[HSE06] Mg2SrP2 (P-3m1): calculated E_g^dir = 2.99 eV, calculated fundamental gap including spin–orbit effects = 2.09 eV, density = 2.85 g/cm³, energy above the convex hull of competing phases = -123 meV/atom
[HSEsol] stannite SnZnAg2S4: calculated E_g^dir = 1.30 eV, calculated fundamental gap including spin–orbit effects = 1.29 eV, density = 4.91 g/cm³, energy above the convex hull of competing phases = 19 meV/atom; vs measured: SnZnAg2S4 (pirquitasite, I-4): density 4.822 g/cm³ (calculated from X-ray cell, X-ray diffraction)
[HSE06] NaTa3O8 (P21/c): average volume per atom = 12 Å3/atom; vs measured: NaTa3O8 (Ibam): volume 11.05 Å³/atom (diffraction)
[r²SCAN] AlHf (P4/mmm), (1 0 1) facet: work function = 4.2 eV
[linear response in r²SCAN] AgNaAs (Imm2): electron-phonon interaction constant λ = 0.304
[strained cells' levels (r²SCAN, without spin-orbit coupling)] ordered Mg0.25Hg0.75S (I-42m), temperature: 900, bands: hse06, carriers: electrons, doping: 19: conduction-band deformation potential = 3.9 eV
[phonons alone in r²SCAN, at 300 K] Ga3Zn2Nd2 (Cmcm): electron mean free path λ at room temperature (r2SCAN, with any SOC correction) = 6.0 nm, ρ_ph(300 K) = 54.29 μΩ cm
[r²SCAN+rVV10] AlInSe3 (P61): electron density-of-states effective mass = 0.98 mₑ, density of states effective mass of holes m_dh = 5.67 mₑ, smallest vertical gap to the next band up among states near the conduction band edge = 0.08 eV, electron effective mass in the lightest direction = 0.58 mₑ, electron effective mass in the heaviest direction = 0.76 mₑ, magnitude of the exchange splitting of the conduction band edge = 0.00 eV